Simulation summary

At the MACE-MPA-0+D3(BJ) (machine-learned potential) level, delafossite CuRhO2 (R-3m) (-0.8% biaxial strain in the (0001) plane) shows a strain energy of 0.670 meV per atom and an average in-plane stress (tensile positive) of -1.107 GPa.
In experiments on PbMoO4 (I41/a), the bulk modulus is 64 GPa (scheelite type, high-pressure unit-cell compression). According to PET-OMAD-S (machine-learned potential), wulfenite (PbMoO4) (I41/a) has a compression modulus of 70 GPa.
According to optB86b-vdW, RuRh (R-3m) has a calculated band gap of 0.0 eV.
Experimentally, InI (Cmcm) has a formation enthalpy of -27.8 kcal/mol, or -0.603 eV/atom (298 K). According to PET-OMAD-S (machine-learned potential), InI (Cmcm) has a ΔH_f of -0.6 eV atom⁻¹.
According to HSE06, half-Heusler LiAlSi (+2% biaxial strain in the (110) plane, other dimensions held) has a calculated band gap of 0.5 eV.
Experiment gives unstrained AlAs (F-43m) a volume of 22.67 Å³/atom (diffraction). At the GFN1-xTB (tight binding) level, aluminium arsenide (AlAs) (-3% uniaxial strain along [111]) shows a mean atomic volume of 21 Å3/atom.
According to PBE+D3, 2H-SnS2 (P-3m1) (-2% biaxial strain in the (0001) plane) (remark: doubtful) has a hole eff. mass (directional harmonic avg.) of 1.328 mₑ.
Experimentally, NbC (Fm-3m) has a bulk modulus of 320 GPa (298 K, isothermal). According to LDA, B1 columbium carbide has a compression modulus of 334 GPa.
At the PBEsol level, KNaBr2 (P4/mmm) shows a mean atomic volume of 31 Å3/atom.
At the PBEsol level, MgZn2Se2Te (P3m1) (on the lattice of CdZn2Se2Te) shows a calculated minimum direct energy gap of 0.761 eV.
At the r2SCANh level, antifluorite dilithium telluride shows a calculated band gap of 3.4 eV.
In experiments on PbTe (Fm-3m), the longitudinal speed of sound is 2.91 km/s (rock-salt, ultrasonic), the transverse speed of sound is 1.61 km/s (300 K, ultrasonic pulse-echo) and the Debye temperature is 130 K (calorimetric). According to PBEsol, rock salt lead monotelluride has a longitudinal sound velocity v_l (polycrystalline) of 3.129 km s⁻¹, a speed of sound (shear waves, polycrystal) of 1.809 km s⁻¹ and a Debye temperature from elastic constants of 185.9 K.
According to r2SCAN, HfZr2C2N (P3m1) (remark: without LO-TO splitting) has a highest phonon wavenumber at q = 0 (without LO–TO splitting) of 640 cm^-1.
According to PBE, Al2PSb (P-4m2) (at 1 GPa) has a hole eff. mass (directional harmonic avg.) of 0.239 mₑ.
At the r2SCAN level, HfTaC2 (P4/nmm) shows a compression modulus of 290 GPa.
Experiment gives unstrained Cu (Fm-3m) a plasma energy of 9.3 eV (bulk, Drude parameter), a plasma energy of 8.88 eV (Drude fit to measured dielectric function) and a plasma energy of 9.3 eV (optical constants). At the r2SCAN level, copper (Cu) (-2.25% biaxial strain in the (001) plane) shows a density of states N(E) averaged over approximately E_F ± 0.2 eV of 0.282 states/eV per atom, a ⟨v_F⟩ of 11.46 10⁵ m/s, an orientationally averaged unscreened plasma frequency of 9.330 eV, a free-carrier plasma energy in the ab plane of 9.309 eV, a Drude ħω_p (c-axis component) of 9.373 eV and a ρ_0λ averaged over transport directions of 6.489 10⁻¹⁶ Ω m².
At the PBEsol level, NaInSe2 (C2/m) shows a lattice constant a of 6.878 angstrom, a lattice parameter b of 3.975 angstrom, a lattice constant c of 7.334 angstrom, a ρ of 5.157 g/cc, an average distance from each atom to its closest neighbor of 2.822 angstrom and an average bond length from Se to its 6 closest atoms of 2.885 angstrom.
At the PBEsol level, NbIr3 (Pm-3m) shows a compression modulus of 349 GPa.
At the LDA level, Cs4ICl3 (Im-3m) shows a ΔH_f of -2.1 eV atom⁻¹.
According to LDA, delta-tungsten mononitride (on the lattice of WC) has a calculated band gap of 0.0 eV.
As measured, LuH2 (Fm-3m) has a highest zone-centre phonon of 1200 cm⁻¹ (powder, Raman spectroscopy). According to PBEsol, fluorite-type LuH2 (Fm-3m) (remark: without LO-TO splitting) has a highest phonon wavenumber at q = 0 (without LO–TO splitting) of 1212 cm^-1.
According to PBE, InGaN2 (R-3m) has a CBM effective mass of 0.27 mₑ.
At the PBE level, 1T-palladium ditelluride (-1.2% biaxial strain in the (0001) plane) shows a min. optical phonon freq. at Γ (imag. as negative) of 79.46 cm^-1.
At the SevenNet-l3i5 (machine-learned potential) level, WMoC (R3m) shows an elastic tensor component C44 of 79.94 GPa, an isotropic Poisson ratio (VRH) of 0.355, a longitudinal sound velocity v_l (polycrystalline) of 5.201 km s⁻¹, a speed of sound (shear waves, polycrystal) of 2.465 km s⁻¹ and a Debye temperature from elastic constants of 353.3 K.